Within GGA-PBE, ordered Hf₀.₅Ti₀.₅O₂ (#113) (-2.4% biaxial strain in the (110) plane) is found to have a cell parameter a of 4.727 Å, a cell parameter along the c axis of 6.065 Å, a D_calc of 7.119 g/cc, a mean nearest-neighbour (NN) spacing of 1.959 Å, a min. Ti–1NN distance of 1.922 Å and a longest Ti–neighbour distance in the first coordination sphere of 2.039 Å. When unstrained Hf0.5Ti0.5O2 (Pbcn) is measured, the density is 7.21 g/cm³. Within GGA-PBE, the hafnium vanadium oxide HfV₂O₆ (#21) is found to have a cell parameter a of 5.651 Å, a unit cell dimension b of 10.29 Å, a cell parameter along the c axis of 6.410 Å, a D_calc of 3.354 g/cc, a mean nearest-neighbour (NN) spacing of 1.800 Å and a min. O–1NN distance of 1.777 Å. Bi1 O4 Sb1 (#2) (at 5 GPa) was studied in GGA-PBEsol, where its cell parameter a equals 5.510 Å, its unit cell dimension b equals 7.537 Å, its cell parameter along the c axis equals 7.644 Å, its D_calc equals 8.442 g/cc and its mean nearest-neighbour (NN) spacing equals 2.021 Å. the hafnium zirconium nitride Hf₅ZrN₆ (#187) (-2.4% biaxial strain in the (11-20) plane) was studied in GGA-PBE, where its cell parameter a equals 3.110 Å, its cell parameter along the c axis equals 15.96 Å, its D_calc equals 13.02 g/cc, its mean nearest-neighbour (NN) spacing equals 2.217 Å, its min. Zr–1NN distance equals 2.240 Å and its longest Zr–neighbour distance in the first coordination sphere equals 2.279 Å. alpha-Zr₂N₂S (-2.4% biaxial strain in the (11-20) plane) was studied in GGA-PBEsol, where its cell parameter a equals 3.550 Å, its cell parameter along the c axis equals 6.218 Å, its D_calc equals 5.803 g/cc, its mean nearest-neighbour (NN) spacing equals 2.226 Å, its min. N–1NN distance equals 2.101 Å and its longest N–neighbour distance in the first coordination sphere equals 2.138 Å. In the lab, unstrained Zr2N2S (P-3m1) shows a = 3.605, c = 6.412 Å (diffraction). In3 P2 Sb1 (#156) was studied in r²SCAN, where its cell parameter a equals 4.323 Å, its cell parameter along the c axis equals 10.65 Å, its D_calc equals 5.089 g/cc and its mean nearest-neighbour (NN) spacing equals 2.599 Å. O8 Si1 Ti3 (#65) was studied in GGA-PBEsol, where its cell parameter a equals 6.340 Å, its unit cell dimension b equals 6.361 Å, its cell parameter along the c axis equals 5.778 Å, its D_calc equals 4.272 g/cc, its mean nearest-neighbour (NN) spacing equals 1.858 Å and its min. O–1NN distance equals 1.788 Å. Within GGA-PBE, the titanium manganese gallium carbide Ti₂Mn₂GaC₃ (#194) is found to have a cell parameter a of 2.986 Å and a cell parameter along the c axis of 22.22 Å. Within r²SCAN, the cadmium magnesium zinc oxide Cd₃MgZn₂O₆ (#157) is found to have a cell parameter a of 5.859 Å, a cell parameter along the c axis of 5.626 Å, a D_calc of 5.841 g/cc and a mean nearest-neighbour (NN) spacing of 2.018 Å. the platinum nickel silicide PtNi₃Si₄ (#6) (-1.2% biaxial strain in the (010) plane) was studied in GGA-PBE, where its cell parameter a equals 5.225 Å, its unit cell dimension b equals 3.474 Å, its cell parameter along the c axis equals 5.696 Å, its D_calc equals 7.766 g/cc, its mean nearest-neighbour (NN) spacing equals 2.316 Å and its min. Ni–1NN distance equals 2.255 Å. Within GGA-PBE, Ge2 N2 O1 (#36) (-1% biaxial strain in the (010) plane) is found to have a cell parameter a of 9.365 Å, a unit cell dimension b of 5.872 Å, a cell parameter along the c axis of 5.141 Å, a D_calc of 4.447 g/cc, a mean nearest-neighbour (NN) spacing of 1.812 Å and a min. O–1NN distance of 1.790 Å. Experimentally, Ge2 N2 O1 (Cmc21) has a = 9.312, b = 5.755, c = 5.105 Å (time-of-flight neutron diffraction, on the paper's own axes). Within r²SCAN, Al4 In2 N1 P5 (#8) (+1.5% uniaxial strain along [100]) is found to have a cell parameter a of 20.39 Å, a unit cell dimension b of 3.808 Å, a cell parameter along the c axis of 6.669 Å, a D_calc of 3.451 g/cc, a mean nearest-neighbour (NN) spacing of 2.257 Å and a min. In–1NN distance of 2.245 Å. Within GGA-PBEsol, CaCu5-type LaNi₅ (#191) (-1.5% biaxial strain in the (11-20) plane) is found to have a cell parameter a of 4.878 Å, a cell parameter along the c axis of 3.860 Å, a D_calc of 8.893 g/cc, a mean nearest-neighbour (NN) spacing of 2.457 Å, a min. Ni–1NN distance of 2.378 Å and a longest Ni–neighbour distance in the first coordination sphere of 2.495 Å. In the lab, unstrained LaNi5 (CaCu5 type, P6/mmm) shows a density of 8.3 g/cm³ (X-ray density from lattice constants). In the lab, unstrained LaNi5 (P6/mmm) shows a = 5.017, c = 3.987 Å (quoted from Buschow and van Mal). Ge1 Si3 Ti2 Zr2 (#6) (+1.2% biaxial strain in the (100) plane) was studied in GGA-PBE, where its cell parameter a equals 5.192 Å, its unit cell dimension b equals 3.753 Å, its cell parameter along the c axis equals 7.483 Å, its D_calc equals 5.313 g/cc, its mean nearest-neighbour (NN) spacing equals 2.574 Å and its min. Si–1NN distance equals 2.446 Å. Within GGA-PBE, Re3B (Cmcm) (at 3 GPa) is found to have a cell parameter a of 2.895 Å, a unit cell dimension b of 9.375 Å, a cell parameter along the c axis of 7.322 Å, a D_calc of 19.03 g/cc, a mean nearest-neighbour (NN) spacing of 2.228 Å and a min. Re–1NN distance of 2.213 Å. In the lab, Re3B (Cmcm) shows a = 2.89, b = 9.313, c = 7.258 Å (diffraction, on the paper's own axes). In the lab, Re3B (Cmcm) at ambient pressure shows a density of 19.4 g/cm³. Within GGA-PBEsol, ordered Cs₀.₅Li₀.₅Au (#123) (at 2 GPa) is found to have a cell parameter a of 3.344 Å, a cell parameter along the c axis of 7.923 Å, a D_calc of 10.00 g/cc, a mean nearest-neighbour (NN) spacing of 2.898 Å and a ⟨d⟩ from the Cs site to its 12 NNs of 3.438 Å. PtSiCSn (P3m1) (at 9 GPa) was studied in GGA-PBE, where its cell parameter a equals 3.212 Å, its cell parameter along the c axis equals 13.93 Å, its D_calc equals 9.448 g/cc, its mean nearest-neighbour (NN) spacing equals 2.114 Å, its min. Sn–1NN distance equals 2.080 Å and its longest Sn–neighbour distance in the first coordination sphere equals 2.727 Å. Lu3ZrS4 (Pm-3m) was studied in r²SCAN, where its cell parameter a equals 5.330 Å, its D_calc equals 8.161 g/cc and its mean nearest-neighbour (NN) spacing equals 2.665 Å. O2 Si1 (#227) (-1% biaxial strain in the (111) plane) was studied in GGA-PBEsol, where its cell parameter a equals 7.399 Å, its D_calc equals 1.971 g/cc, its mean nearest-neighbour (NN) spacing equals 1.601 Å, its min. Si–1NN distance equals 1.600 Å, its longest Si–neighbour distance in the first coordination sphere equals 1.608 Å and its perpendicular strain ε⊥ along the (111) normal equals 0.759 %. As measured, unstrained O2 Si1 (cristobalite, Fd-3m) has a = 7.18 Å (single crystal, cubic). As measured, unstrained O2 Si1 (β-cristobalite, Fd-3m) has a density of 2.21 g/cm³. Within GGA-PBE, As1 I1 Nb1 (#8) is found to have a cell parameter a of 19.54 Å, a unit cell dimension b of 3.602 Å, a cell parameter along the c axis of 6.603 Å, a D_calc of 6.321 g/cc, a mean nearest-neighbour (NN) spacing of 2.626 Å and a β (conventional cell) of 90.17 °. the hafnium niobium titanium oxide HfNbTiO₆ (#44) was studied in GGA-PBE, where its cell parameter a equals 3.539 Å, its unit cell dimension b equals 4.979 Å, its cell parameter along the c axis equals 10.55 Å, its D_calc equals 7.418 g/cc and its mean nearest-neighbour (NN) spacing equals 2.127 Å. ordered YMg₁.₅Cd₂.₅ (#38) was studied in r²SCAN, where its cell parameter a equals 6.283 Å, its unit cell dimension b equals 7.026 Å, its cell parameter along the c axis equals 10.98 Å, its D_calc equals 5.571 g/cc and its mean nearest-neighbour (NN) spacing equals 2.845 Å. the silver oxide AgO (#131) (+0.8% biaxial strain in the (001) plane) was studied in GGA-PBEsol, where its cell parameter a equals 3.252 Å, its cell parameter along the c axis equals 5.432 Å, its D_calc equals 7.159 g/cc, its mean nearest-neighbour (NN) spacing equals 2.119 Å, its min. O–1NN distance equals 2.119 Å and its longest O–neighbour distance in the first coordination sphere equals 2.119 Å. As measured, unstrained AgO (P21/c) has a density of 7.44 g/cm³ (293 K). Within PBE+D3(BJ), the tantalum tungsten molybdenum sulfide TaWMo₂S₈ (#25) (+1.6% uniaxial strain along [001]) is found to have a cell parameter a of 3.182 Å, a unit cell dimension b of 11.94 Å, a cell parameter along the c axis of 5.621 Å, a D_calc of 6.321 g/cc, a mean nearest-neighbour (NN) spacing of 2.414 Å and a min. S–1NN distance of 2.407 Å.